SCAN predicts that Cu in #225 has a volume per atom of 11.3 Å³ per atom. Measurements on it find a volume of 11.81 Å³/atom (diffraction).
MACE-MPA-0 (machine-learned potential) gives GeSnSe4 in #74 (remark: without LO-TO splitting) a highest phonon wavenumber at q = 0 (without LO–TO splitting) of 195 cm-1.
PET-OMat-S (machine-learned potential) gives NiIn4AuSn4 in C2 a lowest zone-centre optic mode frequency (negative when imaginary) of 39.52 cm-1.
r²SCAN predicts that HfTiN in Pmn21 (-1.6% uniaxial strain along [010]) has a d_max from N to its first coordination shell of 2.216 angstrom and a mean lateral strain ε_lat of 0.753 %.